Calculated properties

Compound	Space group	Case	Theory	Remark	Volume [Å³ per atom]	experimental value
TaWV<sub>2</sub>S<sub>8</sub>	P3m1	-	HSE06+D3(BJ)	-	17.0	-
Ta<sub>4</sub>VWMn<sub>2</sub>	P4/mmm	+1% biaxial strain parallel to (001)	GAM	-	15.6	-
K<sub>2</sub>AlF<sub>6</sub>	P-3m1	-	r²SCAN	-	13.6	-
Ca3Mn2FeO9	P3m1	-	MACE-MPA-0 (machine-learned potential)	-	11.2	-
Ti<sub>2</sub>Si<sub>5</sub>C<sub>7</sub>	R3m	-	GGA-PBEsol	-	11.1	-
Pd5Si3	Cmmm	-	PET-OMat-S (machine-learned potential)	-	14.5	-
HgTe	P6<sub>3</sub>/mmc	at 2 GPa	optPBE-vdW	-	34.7	HgTe (F-43m) at ambient pressure: volume 33.85 Å³/atom (diffraction)
D022 ZrAl<sub>3</sub>	-	-	MS2	-	17.4	-
YPd<sub>2</sub>Zn	Pmma	-	GGA-PBEsol	-	18.3	-
La<sub>2</sub>SnI<sub>2</sub>	R-3m	-	rVV10	-	40.4	-
CrRu2MgZn	Pmmn	+2.25% biaxial strain in the (100) plane	HSE	-	14.4	-
Pt<sub>7</sub>Ni<sub>5</sub>	Pmm2	-	r²SCAN	doubtful	13.7	-
Sc<sub>2</sub>Ti<sub>2</sub>O<sub>7</sub>	Fd-3m	-	r²SCAN	-	10.8	-
Ga2STe2	Imm2	-1.5% biaxial strain in the (100) plane	r²SCAN	-	28.4	-
BaCu<sub>2</sub>As<sub>2</sub>	P4/nmm	-	PET-OMat-S (machine-learned potential)	-	20.3	-
Ti<sub>5</sub>Al<sub>2</sub>C<sub>3</sub> MAX phase	-	+2% biaxial strain parallel to (11-20)	SevenNet-l3i5 (machine-learned potential)	-	13.7	-
Ta<sub>8</sub>Ru<sub>3</sub>Cu<sub>5</sub>	P4mm	-	GGA-PBEsol	-	15.0	-
sulvanite-type Cu<sub>3</sub>TaS<sub>4</sub>	-	-	revTPSS	-	20.6	-
Sn<sub>2</sub>GeTeSe<sub>3</sub>	P1	ordered P1 structure with 46% unlike-atom pairs	r²SCAN	-	27.9	-
Cu<sub>3</sub>Se<sub>2</sub>	R32	at 12 GPa	PET-MAD-S 1.6 (machine-learned potential)	-	14.9	Cu3Se2 (P-421m) at ambient pressure: volume 17.56 Å³/atom (diffraction)
Sr2Sc2O5	P4/mmm	-1% uniaxial strain along [100]	SCAN+rVV10	-	14.4	-
hexagonal Laves phase Mn2Co3Ge	P63/mmc	-1% biaxial strain in the (11-20) plane	HSE	-	13.3	-
AsOF	Cc	-	rVV10	-	16.3	-
Sc<sub>6</sub>TeO<sub>12</sub>	R-3	at 4 GPa	HSE	-	11.1	-